{"formula": "Mg3PtAu2", "sg": "P4/mmm", "xc": "BEEF-vdW", "remark": "doubtful: it includes the strain energy of another functional's geometry", "formation enthalpy [eV/atom]": -0.65}
{"formula": "BaMg2FeH8", "sg": "P-3m1", "case": "v_H^× defect (1-fold site), supercell size: 36 atoms", "xc": "HSE", "average outward displacement of the defect's nearest neighbors [Å]": 0.002, "max. displacement of host atoms [Å]": 0.107}
{"formula": "CoNi2Ga3", "sg": "P4/mmm", "case": "(110) surface, 8.0 Å film", "xc": "r²SCAN", "work function [eV]": 4.84}
{"formula": "Hf3Ti2Sb3", "sg": "P63/mcm", "case": "Nb_Ti defect, 12.5% Nb substitution", "xc": "HSEsol", "DOS near E_F (about ±0.4 eV) [states/eV per atom]": 0.606}
{"formula": "MgCd3STe3", "sg": "P3m1", "case": "(11-20) surface, 11.1 Å film", "xc": "N12-SX", "computed minimum direct band gap [eV]": 2.402}
{"formula": "MgCd4S3Se2 (11-20)", "sg": "R3m", "case": "6.3 Å thick layer", "xc": "r²SCAN+D3(BJ)", "electron affinity [eV]": 3.77}
{"formula": "ScAlO3 (010)", "sg": "P21/m", "case": "6.5 Å thick layer", "xc": "HSE", "electron affinity [eV]": 1.46}
{"formula": "CaZnGe (10-10)", "sg": "P-62m", "case": "6.0 Å thick layer", "xc": "BEEF-vdW", "DOS near E_F (about ±0.2 eV) [states/eV per atom]": 0.755}
{"formula": "Nb2Ir9Rh", "sg": "P4/mmm", "case": "Au substituting for Ir (site 2 of 4), 5.56% Au", "xc": "r²SCAN", "cell parameter a [Å]": 3.886, "cell parameter along the c axis [Å]": 11.70, "average distance from the dopant site to its 12 nearest neighbors [Å]": 2.792, "relative variation of the volume per atom [%]": 0.813}
{"formula": "MgSc6Cu5 (010)", "sg": "Cmmm", "case": "20.8 Å thick layer", "xc": "HSE", "computed band gap [eV]": 0.00}
{"formula": "CdHg2SSe2", "sg": "Cmc21", "case": "(100) surface, 12.8 Å film", "xc": "HISS", "computed band gap [eV]": 1.86}
{"formula": "cubic antiperovskite Ca3GeO", "sg": "Pm-3m", "case": "H substituting for O, 1 in 7", "xc": "GGA-PBEsol", "computed gap between the highest occupied and lowest unoccupied levels [eV]": 0.000}
{"formula": "CaPtPdGa2", "sg": "I-4m2", "case": "Ge_Ga defect, 1 in every 10 substituted", "xc": "GGA-PBEsol", "DOS near E_F (about ±0.4 eV) [states/eV per atom]": 0.438}
{"formula": "Mg3Hg2Se5", "sg": "I-4m2", "xc": "BLYP+D3(BJ)", "direction-averaged hole mass m_h (harmonic mean) [m_0]": 0.360}
{"formula": "stannite Cu2CdSiTe4 (100)", "sg": "I-42m", "case": "9.1 Å thick layer", "xc": "LDA", "remark": "doubtful: the cells may differ in a second way, such as a distortion that only some of them made, so their differences needn't come from the stated change", "electron affinity [eV]": 4.67}
{"formula": "Nb3SnS8", "sg": "Cm", "xc": "rev-vdW-DF2", "V/N [Å³/atom]": 20.0}
{"formula": "Fe3PtPd2 (110)", "sg": "Pmmm", "case": "6.5 Å thick layer", "xc": "r²SCAN", "work function [eV]": 4.80}
{"formula": "YbHg2", "sg": "P6/mmm", "xc": "LDA", "DOS near E_F (about ±0.2 eV) [states/eV per atom]": 0.466, "Fermi-surface average of v_F [10⁵ m/s]": 5.802}
{"formula": "In5AlP6", "sg": "Pmm2", "xc": "PBE0", "computed widest gap in the density of states around E_F [eV]": 2.397, "computed gap between the highest occupied and lowest unoccupied levels [eV]": 2.397}
{"formula": "LaNiSb", "sg": "P63/mmc", "case": "Bi_Sb defect, 1 in every 8 substituted", "xc": "PET-OMat-S (machine-learned potential)", "ΔE_sub [eV]": 0.82}
{"formula": "monoclinic MnGeO3", "xc": "rigid-ion Morse (force field)", "remark": "not the ground state", "V/N [Å³/atom]": 12.3, "expt.": "MnGeO3 (Pbca): volume = 12.07 Å³/atom (diffraction)"}
{"formula": "Sr3Ag8In3", "sg": "C2/m", "case": "neutral In vacancy (next to 4 Ag and 4 In), 28-atom cell", "xc": "HSE", "DOS near E_F (about ±0.4 eV) [states/eV per atom]": 0.396}
{"formula": "RaAgSF (100)", "sg": "P4/nmm", "case": "6.4 Å thick layer", "xc": "PET-MAD-S 1.6 (machine-learned potential)", "surface energy [J/m^2]": 0.59}
{"formula": "K5SrNa2Ag4As4", "sg": "P1", "case": "small pair separation", "xc": "HSE", "remark": "doubtful: it includes the strain energy of another functional's geometry", "pair interaction energy (negative = attractive) [eV]": -0.113}
{"formula": "Y3PSe2", "sg": "P-3m1", "xc": "r²SCAN", "cell parameter a [Å]": 4.044, "cell parameter along the c axis [Å]": 9.996, "D_calc [g/cm³]": 5.346, "⟨d_NN⟩ [Å]": 2.829, "minimum nearest-neighbour distance [Å]": 2.781}
{"formula": "CaFeO2", "sg": "P4/mmm", "xc": "rSCAN", "magnetic moment per atom [μB per atom]": 1.00}
{"formula": "KNaAl2Si2", "sg": "P4mm", "case": "Ga substituting for Al, 1 in 16", "xc": "HSE", "computed widest gap in the density of states around E_F [eV]": 0.308, "computed gap between the highest occupied and lowest unoccupied levels [eV]": 0.308}
{"formula": "Hf2TiS2Se4", "case": "Bi substituting for S in a sheet, 1 in 6", "xc": "LDA", "work function [eV]": 5.56}
{"formula": "Mg5CdY8Ag2", "sg": "I4/mmm", "xc": "PET-MAD-S 1.6 (machine-learned potential)", "bulk elastic modulus [GPa]": 47}
{"formula": "Hf2Co6B", "case": "(111) slab, thickness ≈ 9 Å, indices referred to the ordered cell", "xc": "HSE", "remark": "doubtful", "work function [eV]": 4.26}
{"formula": "K3Nb2BiO9", "sg": "P-3m1", "case": "v_Nb^× defect, supercell size: 30 atoms", "xc": "GGA-PBEsol", "M_tot per cell [μ_B]": 5}
{"formula": "Ta4Rh5 (100)", "sg": "I4/mmm", "case": "16.8 Å thick layer", "xc": "GGA-PBEsol", "work function [eV]": 4.38}